At the r²SCAN level, CrGa2NiRh4 (No. 123) (remark: doubtful) shows a volume of 13.3 Å³ per atom.

At the vdW-DF-cx level, MgO5V2 (No. 63) (uniaxial [001] strain of +1.2%) shows a magnetization M of 0.25 μB/atom.

According to HSE06+D3(BJ), S7SnTeW3 (No. 156) (remark: doubtful: it includes the strain energy of another functional's geometry) has a ΔHf of -0.59 eV atom⁻¹.

According to r2SCAN+D3(BJ), AlBiO3 (No. 12) (-1% (001) biaxial strain) has a hole effective mass mh* harmonically averaged over directions of 1.497 mₑ.

At the r²SCAN level, half-Heusler BiErNi shows a DOS near EF (about ±0.2 eV) of 2.241 states/eV per atom, a Fermi velocity averaged over the Fermi surface of 0.225 10⁵ m/s, a spin polarization near EF of -98.29 % and a maximum spin magnetic moment on a single atom of 2.919 μ_B.

According to HSEsol, AuPt9Sn2 (No. 123) (+3% (001) biaxial strain) (remark: doubtful) has a strain energy of 11.84 meV/atom.

At the SevenNet-0 (machine-learned potential) level, Al2Au2InP5 (No. 20) shows a frequency of the lowest Γ-point optical mode (negative values denote imaginary frequencies) of 36.89 cm^-1.

At the SevenNet-0 (machine-learned potential) level, Al6Cu3Ru (No. 156) shows a volume of 15.2 Å³ per atom.

According to PBEsol, SiO2 (Ama2) (at 8 GPa) has a volume of 12.3 Å³ per atom. Measurements on SiO2 (P3221) at ambient pressure find a volume of 12.57 Å³/atom (diffraction).

According to LDA, SbSe4Te (No. 12) (R-3m ordered phase) (remark: doubtful: it includes the strain energy of another functional's geometry) has an energy relative to the ordered C2/c structure of 4.161 meV/atom.

At the rev-vdW-DF2 level, Mg2Al2S2Se3 (P-3m1) shows a hole effective mass mh* harmonically averaged over directions of 0.539 mₑ.

According to rev-vdW-DF2, Hf2S6Se4Sn3 (No. 156) (at 3 GPa) has a volume of 22.1 Å³ per atom.

At the r²SCAN level, LiO6Pb2Sc (No. 146) (remark: doubtful: two programs disagree under PBEsol) shows a c-axis length of 14.60 Å.

According to PBEsol+SOC, NpOSe (No. 129) (uniaxial [100] strain of +1.6%) has a maximum spin magnetic moment on a single atom of 2.804 μ_B and a maximum on-site orbital magnetic moment (absolute value) of 2.419 μ_B.

According to optPBE-vdW, C4H5N3O2 (No. 1) (at 1 GPa) has a volume of 9.1 Å³ per atom. As measured, C4H5N3O2 (P1) at ambient pressure has a volume of 9.69 Å³/atom (105 K, diffraction).

According to HSE06, CoIrTa (No. 63) (fixed TaCoNi cell) has a DOS near EF (about ±0.2 eV) of 0.512 states/eV per atom.

According to LDA, ordered ZrS0.5Se1.5 (No. 8) (remark: doubtful: it includes the strain energy of another functional's geometry) has a ΔHf of -1.22 eV atom⁻¹.

At the r²SCAN level, black orthorhombic CsI3Pb ((001) biaxial strain, ε∥ = +1.5%, ε⊥ = 0) shows a strain energy of 1.671 meV/atom and an average in-plane stress (σxx + σyy)/2 (tensile > 0) of 0.397 GPa.

At the SevenNet-l3i5+D3(BJ) (machine-learned potential) level, O6ScTiY2 (No. 148) shows a G_VRH of 51.63 GPa, a modulus of elasticity (Hill average) of 135.8 GPa, an elastic modulus C11 of 274.0 GPa, an elastic modulus C12 of 139.2 GPa, an elastic modulus C13 of 68.85 GPa and an elastic modulus C33 of 125.4 GPa.

According to BLYP, MnTiF6 (P-1) (-3% biaxial strain in the (010) plane, other dimensions held) (remark: doubtful) has an electron effective mass m* of 3.18 mₑ.

According to MS2, InPd3 (No. 221) (uniaxial [111] strain of +1.6%) has a volume of 15.8 Å³ per atom.

At the LDA level, C16H8Te3 (No. 19) (remark: doubtful) shows an electron effective mass m* of 7.40 mₑ.

At the PBEsol+DMFT level, CrAsSiO (Pmma) shows a calculated band gap of 0.00 eV.

According to rVV10, In2Pb2Po2S3 (No. 164) has a volume of 29.3 Å³ per atom.

At the r2SCAN+D3(BJ) level, α-O (C2/m) (started as C2/c) shows a maximum spin magnetic moment on a single atom of 0.659 μ_B and an energy relative to the C2/m phase of -2.69 meV/atom.

At the rev-vdW-DF2 level, F5NaPb2 (No. 139) (remark: without LO-TO splitting) shows an ω_max(Γ) of 407 cm^-1.

At the optB88-vdW level, ScIrCoGe (F-43m) (at 5 GPa) shows a magnetization M of 0.25 μB/atom.

At the HSE06 level, AuSnSb (P-43m) (remark: doubtful) shows a DOS near EF (about ±0.4 eV) of 0.368 states/eV per atom.

At the PBEsol level, AgCu3Zn (No. 15) shows an elastic-constant Debye temperature TD of 299.5 K.

According to PET-MAD-S 1.6 (machine-learned potential), CsF6LiZr (No. 149) has a G_VRH of 10.91 GPa, a modulus of elasticity (Hill average) of 28.83 GPa, an elastic modulus C11 of 45.14 GPa, an elastic modulus C12 of 20.99 GPa, an elastic modulus C13 of 17.40 GPa and an elastic modulus C33 of 41.48 GPa.

At the MS-PBEl level, GeRu3 (No. 194) (remark: doubtful: it includes the strain energy of another functional's geometry) shows a ΔHf of 0.10 eV atom⁻¹.

At the PBEsol level, Cr2FeNi3 (No. 123) shows a ΔHf of 0.01 eV atom⁻¹.